First-principles data

PBEsol gives ordered Cd0.75Hg0.25S (space group Amm2) (-0.75% isotropic strain within the (010) plane) an average volume per atom of 26.1 Å³/atom.

MACE-MPA-0 (machine-learned potential) predicts that ZnSnSeTe (space group I-4m2) has an average volume per atom of 26.2 Å³/atom.

PBEsol gives In6AlP3As4 (space group R3m) an average volume per atom of 21.0 Å³/atom.

rev-vdW-DF2 predicts that stibnite (antimony trisulfide) (uniaxial strain ε = -0.75% along [001]) has an average volume per atom of 24.1 Å³/atom. In experiments on unstrained Sb2S3 (Pnma), the volume is 24.16 Å³/atom (diffraction).